[r²SCAN] V5TiC6 in C2/m: magnetic moment = 0.0 μB per atom
[r²SCAN] Au3BaGe in P4/nmm: shear modulus = 22 GPa, Young's modulus = 59 GPa
[PBEsol] Zn2Ti3N in P4_132, (110) face: surface energy = 2.2 J/m²
[r²SCAN] IrFe2 in Cmcm: shear modulus = 104 GPa, Young's modulus = 269 GPa
[r2SCAN+U] CaLaCrMoO6 in Pc: bulk modulus = 186 GPa
[PBEsol] SnFe3C in Pm-3m: volume = 11 Å³ per atom
[r2SCAN+U] trivanadium heptoxide in C2/c: shear modulus = 50 GPa, Young's modulus = 125 GPa
[r2SCAN+rVV10] Cs2Te5 in Cmcm: magnetic moment = 0.0 μB per atom
[r2SCAN+rVV10] AlCd2AgTe4 in I-42m: calculated least direct gap = 1.41 eV
[r²SCAN] YPtCu in Cmcm, (001) surface: work function = 3.8 eV
[SCAN] SZO in Pnma: volume = 14 Å³ per atom; vs expt.: volume = 13.79 Å³/atom (diffraction)
[r²SCAN] Fe6Zn in R-3m, (10-14) surface: surface energy = 2.4 J/m²
[r2SCAN+U] Cu2Y2O5 in Pnma: largest atomic moment = 0.62 μB, magnetisation = 0.00 T, lead of parallel spins over the best other order = -42 meV per magnetic atom
[r²SCAN] LuTaC2 in R-3m: magnetic moment = 0.0 μB per atom
[r2SCAN+U] 4H-strontium manganite in P6_3/mmc: density = 5.42 g/cm³, energy above competing phases = -30 meV/atom
[r²SCAN] Pt3Co8 in C2/m, (31-2) face: surface energy = 1.9 J/m²
[r²SCAN] Zn2TeO5 in C2/c: density = 6.29 g/cm³, energy above competing phases = 20 meV/atom, cohesive energy = 3.80 eV/atom
[r²SCAN] As2TeSe2 in Pmn2_1: volume = 32 Å³ per atom
[AFQMC on cohesion (against r2SCAN)] AlSiP3 in Pnma: correction by AFQMC to the cohesive energy = 0.14 eV per atom
[r²SCAN] LiScSb in P4/nmm: bulk modulus = 57 GPa
[r²SCAN] Ir3Co5 in C2/c, (010) face: surface energy = 2.3 J/m²
[r²SCAN] FeTaSi2 in Pbam: largest atomic moment = 1.01 μB, magnetisation = 0.00 T, size of the spin polarisation at Fermi level = 0.00 %, lead of parallel spins over the best other order = -5 meV per magnetic atom
[r²SCAN] Fe2Co3Al in Cmmm, (131) surface: surface energy = 2.6 J/m²
[r2SCAN+rVV10] ScAsTe in Pnma: volume = 22 Å³ per atom
[r²SCAN] SnGa2CaN4 in I-42m, (110) face: ionization energy = 5.2 eV
[HSE06] pyrostilpnite (silver thioantimonite): magnetic moment = 0.0 μB per atom
[r2SCAN0] stillwellite-type barium borophosphate: calculated least direct gap = 8.76 eV, density = 4.24 g/cm³, energy above competing phases = -26 meV/atom
[spin-polarised G0W0 from HSE06 (with PBEsol+U's spin-orbit coupling added)] FeLi2F5 in C2/c: splitting of the conduction edge between the spins by G0W0 from HSE06 with spin-orbit coupling = 0.00 eV, band gap by G0W0 from HSE06 with spin-orbit coupling = 8.03 eV, margin from the conduction edge up to the lowest empty d level by G0W0 from HSE06 with spin-orbit coupling = 0.00 eV
[PBEsol] Al2Co3Si in P4/mmm: largest atomic moment = 0.49 μB, magnetisation = 0.20 T, size of the spin polarisation at Fermi level = 35 %, lead of parallel spins over the best other order = 15 meV per magnetic atom
[r²SCAN] Cu3K2CsAs2 in R-3m: formation energy = -0.4 eV per atom
[HSE06, with r2SCAN's spin-orbit correction] strontium zirconium selenide in Pnma: calculated band gap in the cell = 0.57 eV
[r²SCAN] AuDyGe in P6_3mc: volume = 21 Å³ per atom; vs expt.: volume = 20.46 Å³/atom (diffraction)